First-principles data

Within DFT (PBEsol), rhombohedral V2CSi [R-3m] is found to have a length of lattice vector a of 2.871 Å, a cell length c of 19.03 Å, a crystal density of 5.206 g/cm³, an average nearest-neighbor distance ⟨dNN⟩ of 2.158 Å, a shortest center-to-vertex distance in the Si coordination polyhedron of 2.643 Å and a longest Si–neighbour distance in the first coordination sphere of 2.871 Å. Within DFT (PBEsol), monoclinic SnSi5Ge6 [C2] is found to have a length of lattice vector a of 12.61 Å, a unit cell dimension b of 5.643 Å, a cell length c of 7.982 Å, a crystal density of 4.284 g/cm³, an average nearest-neighbor distance ⟨dNN⟩ of 2.419 Å and a β (conventional cell) of 108.4 °. tetragonal Hg5Se4Te [I-4m2] (-3% axial strain in the [001] direction) was studied in DFT (r2SCAN), where its length of lattice vector a equals 4.507 Å, its cell length c equals 30.20 Å, its crystal density equals 7.832 g/cm³, its average nearest-neighbor distance ⟨dNN⟩ equals 2.701 Å, its shortest center-to-vertex distance in the Te coordination polyhedron equals 2.810 Å and its longest Te–neighbour distance in the first coordination sphere equals 2.810 Å. Within rev-vdW-DF2, Ge2SSe [Pmn21] (+0.8% biaxial strain in the (010) plane) is found to have a length of lattice vector a of 3.816 Å, a unit cell dimension b of 10.73 Å, a cell length c of 4.388 Å, a crystal density of 4.737 g/cm³, an average nearest-neighbor distance ⟨dNN⟩ of 2.518 Å and a shortest center-to-vertex distance in the Se coordination polyhedron of 2.590 Å. rhombohedral GdGa2AlO6 [R3] (-1.5% axial strain in the [0001] direction) was studied in DFT (PBEsol), where its length of lattice vector a equals 5.158 Å, its cell length c equals 13.35 Å, its crystal density equals 6.799 g/cm³, its average nearest-neighbor distance ⟨dNN⟩ equals 1.944 Å, its shortest center-to-vertex distance in the Gd coordination polyhedron equals 2.197 Å and its longest Gd–neighbour distance in the first coordination sphere equals 2.484 Å. rock-salt MgO (P = 5 GPa) was studied in DFT (PBEsol), where its length of lattice vector a equals 4.169 Å, its crystal density equals 3.694 g/cm³, its average nearest-neighbor distance ⟨dNN⟩ equals 2.085 Å, its shortest center-to-vertex distance in the Mg coordination polyhedron equals 2.085 Å, its longest Mg–neighbour distance in the first coordination sphere equals 2.085 Å and its ΔV/V0 equals -2.856 %. Experiment gives MgO (fcc, Fm-3m) at ambient pressure a = 4.2 Å. Experiment gives MgO (periclase, Fm-3m) at ambient pressure a density of 3.58 g/cm³ (298 K). monoclinic Mg4Ni3 [C2/m] (-1.5% (001) biaxial strain) was studied in DFT (PBEsol), where its length of lattice vector a equals 9.704 Å, its unit cell dimension b equals 4.146 Å, its cell length c equals 5.998 Å, its crystal density equals 4.137 g/cm³, its average nearest-neighbor distance ⟨dNN⟩ equals 2.464 Å and its shortest center-to-vertex distance in the Ni coordination polyhedron equals 2.331 Å. Within DFT (PBEsol), monoclinic Ga3Al2BN6 [Cm] (P = 6 GPa) is found to have a length of lattice vector a of 11.13 Å, a unit cell dimension b of 3.023 Å, a cell length c of 7.267 Å, a crystal density of 5.041 g/cm³, an average nearest-neighbor distance ⟨dNN⟩ of 1.782 Å and a shortest center-to-vertex distance in the B coordination polyhedron of 1.599 Å. cubic LiZrPt2 [Fm-3m] (P = 4 GPa) was studied in DFT (PBEsol), where its length of lattice vector a equals 6.292 Å, its crystal density equals 13.02 g/cm³, its average nearest-neighbor distance ⟨dNN⟩ equals 2.724 Å, its shortest center-to-vertex distance in the Zr coordination polyhedron equals 2.724 Å, its longest Zr–neighbour distance in the first coordination sphere equals 2.724 Å and its ΔV/V0 equals -2.413 %. Within PBE+D3(BJ), ZrSn4S10 [P-3m1] is found to have a length of lattice vector a of 3.660 Å, a cell length c of 28.90 Å, a crystal density of 4.390 g/cm³ and an average nearest-neighbor distance ⟨dNN⟩ of 2.577 Å. Within DFT-LDA, ScGa2PO7 [Cm] is found to have a length of lattice vector a of 6.467 Å, a unit cell dimension b of 7.644 Å, a cell length c of 5.364 Å, a crystal density of 4.332 g/cm³, an average nearest-neighbor distance ⟨dNN⟩ of 1.710 Å and a β (conventional cell) of 108.9 °. fcc Cu was studied in DFT (PBEsol), where its length of lattice vector a equals 3.558 Å, its crystal density equals 9.370 g/cm³ and its average nearest-neighbor distance ⟨dNN⟩ equals 2.516 Å. Experimentally, it has a = 3.613 Å (293 K, diffraction) and a density of 8940 kg/m³ (annealed).